According to r2SCAN meta-GGA, a C_O center in ferroelectric sodium nitrite (1/16 substitution) has a substitution energy of 2.9 eV.
According to DFT (PBE), the (100) facet of anti-rutile dititanium nitride (slab thickness = 12.4 Å) has a surface energy of 2.8 J/m².
At the DFT-LDA level, the (10-11) facet of rhombohedral Ge3Si in R-3m (hydrogen-terminated film, 6.8 Å thick) shows a conduction band minimum below the vacuum level of 3.7 eV.
At the DFT (PBE) level, orthorhombic PtPdSi2 in Pmn2_1 shows an average DOS within approximately ±0.4 eV of the Fermi level of 0.264 states/eV per atom.
At the HSE06@PBE level, a 2D form of rhombohedral BiAsSe2Te in R3m (number of layers: 1) shows a calculated bandgap of 1.5 eV.
At the vdW-DF2 level, Na3AsS2Se2 in P21 shows a mean atomic volume of 26 A^3/atom.
According to DFT (PBE), a neutral K vacancy in K2PtF6 in P-3 (27-atom cell, from the pure elements) (remark: doubtful: it includes the strain energy of another functional's geometry) has an E_form of 5.3 eV.
Measurements on MgSiN2 (Pna21) find a smallest direct gap of 6.35 eV (film, optical transmittance). At the PBE0@PBE level, the (100) facet of orthorhombic magnesium silicon nitride in Pna2_1 (slab thickness = 7.9 Å) shows a calculated smallest direct gap of 4.277 eV.
According to DFT-LDA, cubic BaSrCd2 in Fm-3m has a calculated bandgap of 0.0 eV.
According to HSE06@PBE, WMoSe3Te in P2/m has a calculated bandgap of 1.1 eV.
At the WC level, a (101)-oriented film of BaMn2P2 (around 7 Å in thickness) shows a net magnetization of 0.8 μB per atom.
At the DFT (PBEsol) level, a neutral V_W center (site 1 of 3) in monoclinic W3MoGeSi7 in Cm (36-atom host supercell) shows an average DOS within approximately ±0.4 eV of the Fermi level of 0.153 states/eV per atom.
According to r2SCAN meta-GGA, the (0001) facet of rhombohedral Fe2S3 (iron(III) sulfide) in R-3c (slab thickness = 11.7 Å) (remark: doubtful) has an average DOS within approximately ±0.4 eV of the Fermi level of 0.778 states/eV per atom.
At the DFT (PBE) level, the (11-20) surface of Mg2AsI in P3m1 (8.2 Å film) shows a conduction band minimum below the vacuum level of 3.6 eV.
At the HSE06@PBE level, the (110) surface of anatase HfO2 in I41/amd (7.0 Å film) shows a valence band maximum below the vacuum level of 7.1 eV.
According to DFT (PBE), N substituting for O (next to 3 Mg and 1 Zn) in MgZnO2 in P3m1 (1 in 18) has a total magnetic moment per cell of 0.999 μB and a largest atomic spin magnetic moment of 0.406 μB.
In experiments on Ag (P63/mmc), a = 2.93, c = 4.79 Å (diffraction). In experiments on Ag (cubic close-packed, Fm-3m), the density is 10.5 g/cm³. According to DFT (PBE), hcp Ag in P63/mmc has a lattice parameter along the a axis of 2.939 Å, a lattice constant c of 4.785 Å, a density of 10.01 g/cm^3, an average nearest-neighbor distance of 2.933 Å and a minimum interatomic distance of 2.933 Å.
According to r2SCAN meta-GGA, trigonal SnGe4Si in P3m1 (remark: doubtful: it includes the strain energy of another functional's geometry) has an E_form of 0.1 eV per atom.
At the PET-MAD-S 1.6 (machine-learned potential) level, the (11-20) surface of wurtzite SiGe in P63mc (7.8 Å film, hydrogen-capped) shows a surface formation energy with respect to the bulk and H2 molecules of 0.313 J/m².
According to MEAM (force field), the (001) surface of MoPt2 in Immm (4.1 Å film) has a surface energy of 2.9 J/m².
In experiments on the (110) surface of ZnTe (F-43m), the surface energy is 0.56 J/m² ((110) face, fracture energy, fracture experiments). According to MACE-MPA-0 (machine-learned potential), the (110) facet of cubic zinc telluride (slab thickness = 4.4 Å) has a surface energy of 0.2 J/m².
At the PET-OMAD-S (machine-learned potential) level, the (11-20) facet of rhombohedral PbSnSSe in R3m (slab thickness = 8.4 Å) shows a surface energy of 0.3 J/m².
According to DFT (PBEsol), the (010) facet of monoclinic PtPdTe4 in P2_1/c (slab thickness = 9.9 Å) has a surface energy of 0.4 J/m².
At the DFT (PBEsol) level, a neutral S_Se center in rhombohedral Zn3S2Se in R3m (24-atom host supercell) shows an average outward displacement of the defect's nearest neighbors of -0.082 Å and a greatest distance moved by any host atom of 0.095 Å.
According to PBEsol0, a neutral V_Ge center in beta-germanium nitride in P6_3/m (28-atom host supercell) has a calculated HOMO-LUMO energy gap ΔE_HL of 2.046 eV, a total magnetic moment per cell of 4 μB and a largest atomic spin magnetic moment of 0.643 μB.
At the revPBE level, the (100) surface of GeSiN2O in P21 (4.8 Å film) shows a valence band maximum below the vacuum level of 6.7 eV.
At the WC level, the (001) facet of B20 cobalt monosilicide (slab thickness = 4.4 Å) (remark: doubtful: it includes the strain energy of another functional's geometry) shows a surface energy of 2.4 J/m².
According to DFT (PBEsol), a 2D form of MoSe2 (molybdenum diselenide) has a valence band maximum below the vacuum level of 5.4 eV.
According to r2SCAN meta-GGA, a neutral N vacancy in rock-salt ZrN in Fm-3m (54-atom cell) has an average DOS within approximately ±0.4 eV of the Fermi level of 0.332 states/eV per atom.
At the DFT (PBE) level, the (0001) surface of Al2S3 in R-3c (10.9 Å film) (remark: doubtful: it includes the strain energy of another functional's geometry) shows a surface energy of 0.1 J/m².
When YCu (Pm-3m) is measured, the Poisson's ratio is 0.3 (from measured elastic constants). When YCu (Pnma) is measured, the Debye temperature is 260 K (calorimetric, calorimetry 2-80 K). According to r2SCAN meta-GGA, cubic YCu in Pm-3m has a Poisson's ratio (Hill) of 0.294, a polycrystalline longitudinal sound velocity of 4.491 km/s, an isotropic aggregate V_S of 2.426 km/s and an elastic Debye temperature θ_D of 293.4 K.
At the PBEsol0 level, a Br_Se center (site 2 of 2) in trigonal Al4TeSe2S in P3m1 (1/8 substitution) shows a calculated HOMO-LUMO energy gap ΔE_HL of 0.000 eV.